formula & space group & case & functional & remark & result & experiment \\
\hline
β-Si$_3$N$_4$ & - & neutral point defect V$_{Si}$, calculated in a cell of 42 atoms & SCAN & - & calculated largest gap near E$_F$ 4.003 eV; calculated energy gap between occupied and unoccupied states 0.000 eV & undoped Si3N4 (amorphous): band gap 5.0 eV (298 K) \\
Al$_5$P$_3$As$_2$ & R3m, No. 160 & - & MS2 & - & calculated largest gap near E$_F$ 1.719 eV; calculated energy gap between occupied and unoccupied states 1.719 eV & - \\
Li3SbS3 & R-3 & Zn substituting for Sb, 1 in 4 & PBEsol & - & calculated largest gap near E$_F$ 1.889 eV; calculated energy gap between occupied and unoccupied states 0.000 eV & - \\
HfSnS4 & P21 & - & r2SCAN & - & calculated largest gap near E$_F$ 1.103 eV; calculated energy gap between occupied and unoccupied states 1.103 eV & - \\
WMoS$_4$ & P$\bar{3}$m1, No. 164 & - & GFN1-xTB (tight binding) & - & calculated largest gap near E$_F$ 0.713 eV; calculated energy gap between occupied and unoccupied states 0.713 eV & WMoS4 (alloy, P63/mmc): band gap 1.4 eV (photoluminescence at ambient conditions) \\
WMoO$_6$ & P4mm, No. 99 & point defect Nb$_{Mo}$, 1 of 4 replaced & r2SCAN & - & calculated largest gap near E$_F$ 0.862 eV; calculated energy gap between occupied and unoccupied states 0.000 eV & - \\
Y2Sc2AlPN4 & Imm2 & neutral Y vacancy (site 2 of 2), 30-atom cell & PBEsol & doubtful: the moment doesn't fit the electron count, so bands are partly filled on this k-mesh & calculated largest gap near E$_F$ 0.532 eV; calculated energy gap between occupied and unoccupied states 0.000 eV & - \\
ZrSnSSe3 & Cm & - & HSE06@PBE & - & calculated largest gap near E$_F$ 1.163 eV; calculated energy gap between occupied and unoccupied states 1.163 eV & - \\
SnSiC$_2$ & P6$_3$mc, No. 186 & neutral point defect Si$_{Sn}$, calculated in a cell of 32 atoms & r2SCAN & - & calculated largest gap near E$_F$ 1.405 eV; calculated energy gap between occupied and unoccupied states 1.405 eV & - \\
TlInP2S7 & C2 & neutral S interstitial, 33-atom cell & r2SCAN & - & calculated largest gap near E$_F$ 2.182 eV; calculated energy gap between occupied and unoccupied states 2.182 eV & - \\
wurtzite MgTe & - & point defect P$_{Te}$, doped with 12.5% phosphorus and biaxially strained by -0.75% in the (0001) plane & HSE03 & - & calculated largest gap near E$_F$ 2.754 eV; calculated energy gap between occupied and unoccupied states 0.000 eV & undoped MgTe (β, wurtzite, P63mc): band gap 3.49 eV (direct) \\
SiC & I-4m2 & under +1% of biaxial strain in the (001) plane & HSE06+D3(BJ) & - & calculated largest gap near E$_F$ 2.060 eV; calculated energy gap between occupied and unoccupied states 2.060 eV & unstrained SiC (4H, P63mc): band gap 3.1 eV (298 K) \\
Li$_2$MnN$_2$ & P$\bar{3}$m1, No. 164 & point defect C$_{N}$, 6.25% C doping & HSE06 & - & calculated largest gap near E$_F$ 1.117 eV; calculated energy gap between occupied and unoccupied states 0.337 eV; total magnetization of the cell 23 Bohr magnetons; maximum atom-resolved spin moment 3.170 Bohr magnetons & - \\
SnGe$_4$SiN$_8$ & Pm, No. 6 & point defect S$_{N}$ (site 5 of 8), 12.5% S doping & r2SCAN & - & calculated largest gap near E$_F$ 1.177 eV; calculated energy gap between occupied and unoccupied states 0.000 eV & - \\
InGaAlAs$_3$ & P3m1, No. 156 & point defect Pb$_{In}$, 1 of 4 replaced & r2SCAN & - & calculated largest gap near E$_F$ 0.348 eV; calculated energy gap between occupied and unoccupied states 0.000 eV & - \\
CrF$_3$ & R$\bar{3}$c, No. 167 & neutral point defect F$_{i}$, calculated in a cell of 32 atoms & SCAN & - & calculated largest gap near E$_F$ 1.071 eV; calculated energy gap between occupied and unoccupied states 1.071 eV & - \\
half-Heusler TiPtSn & - & - & PBE & - & calculated largest gap near E$_F$ 0.814 eV; calculated energy gap between occupied and unoccupied states 0.814 eV & - \\
Sc3In2N5 & C2/m & Cd substituting for In, 25% Cd & PBEsol & - & calculated largest gap near E$_F$ 1.618 eV; calculated energy gap between occupied and unoccupied states 0.000 eV & - \\
MgZnO$_2$ & Pmn2$_1$, No. 31 & point defect Al$_{Mg}$, (001) biaxial strain ε = +2% ({0001} in hexagonal indices), 12.5% Al substitution & PBEsol+D3 & - & calculated largest gap near E$_F$ 1.801 eV; calculated energy gap between occupied and unoccupied states 0.000 eV & MgZnO2 (alloy, P63mc): band gap 4.5 eV (film) \\
SnGeSi$_2$O$_8$ & Cmmm, No. 65 & neutral point defect Ge$_{Si}$, calculated in a cell of 24 atoms & PBE & - & calculated largest gap near E$_F$ 2.060 eV; calculated energy gap between occupied and unoccupied states 2.060 eV & - \\
SnSSe & C2, No. 5 & - & PBE & - & calculated largest gap near E$_F$ 0.596 eV; calculated energy gap between occupied and unoccupied states 0.596 eV & SnSSe (alloy, P-3m1): band gap 1.59 eV (nanostructure, diffuse reflectance) \\
KLiAgI$_3$ & Pmm2, No. 25 & neutral point defect K$_{Ag}$, calculated in a cell of 24 atoms & HSE06@PBE & - & calculated largest gap near E$_F$ 3.798 eV; calculated energy gap between occupied and unoccupied states 3.798 eV & - \\
Cs$_4$HgCdTe$_2$ & R$\bar{3}$m, No. 166 & neutral point defect Hg$_{Cd}$, 32-atom supercell under -2% (0001) biaxial strain ({111} of the parent cubic lattice) & HSE06 & - & calculated largest gap near E$_F$ 2.276 eV; calculated energy gap between occupied and unoccupied states 2.276 eV & - \\
antifluorite Li$_2$S & Fm$\bar{3}$m, No. 225 & point defect Cd$_{Li}$, 1 of 32 replaced & LDA & - & calculated largest gap near E$_F$ 2.720 eV; calculated energy gap between occupied and unoccupied states 0.067 eV & - \\
H4CoO2Cl2 & C2/m & - & PBEsol0 & - & calculated largest gap near E$_F$ 4.993 eV; calculated energy gap between occupied and unoccupied states 4.993 eV; maximum atom-resolved spin moment 2.699 Bohr magnetons & ordered moment 3.3 μB (for Co, roughly, in a ferrimagnetic phase that a magnetic field induces, by neutron diffraction, on a single crystal) \\
ScInN$_2$ & R$\bar{3}$m, No. 166 & - & PBEsol & - & calculated largest gap near E$_F$ 0.953 eV; calculated energy gap between occupied and unoccupied states 0.953 eV & - \\
RbNaH$_2$O$_2$ & Pm, No. 6 & point defect F$_{O}$ (5-fold site), +1% biaxial strain in the (001) plane (indexed on the ordered cell), 12.5% F doping & PBE+D3(BJ) & - & calculated largest gap near E$_F$ 1.767 eV; calculated energy gap between occupied and unoccupied states 0.000 eV & - \\
YInSc$_4$N$_6$ & Cmmm, No. 65 & - & PBE0 & - & calculated largest gap near E$_F$ 1.986 eV; calculated energy gap between occupied and unoccupied states 1.986 eV & - \\
HT-LCO & - & neutral interstitial F atom (F$_{\mathrm{i}}$), periodic cell with 28 atoms & r2SCAN & doubtful & calculated largest gap near E$_F$ 0.998 eV; calculated energy gap between occupied and unoccupied states 0.998 eV & - \\
CrO$_3$ & Ama2, No. 40 & neutral point defect V$_{O}$ (site 3 of 3), calculated in a cell of 32 atoms & rVV10 & - & calculated largest gap near E$_F$ 1.060 eV; calculated energy gap between occupied and unoccupied states 0.000 eV & undoped CrO3 (Ama2): optical gap 2.0 eV (crystalline) \\
Mg$_3$CdZn$_2$O$_6$ & P3m1, No. 156 & - & HSE06@PBE & - & calculated largest gap near E$_F$ 2.640 eV; calculated energy gap between occupied and unoccupied states 2.640 eV & - \\
Ge$_3$Si$_3$N$_8$ & C2, No. 5 & point defect B$_{Ge}$ (site 1 of 2), 1 of 6 replaced & PBE+D3(BJ) & - & calculated largest gap near E$_F$ 2.757 eV; calculated energy gap between occupied and unoccupied states 0.000 eV & - \\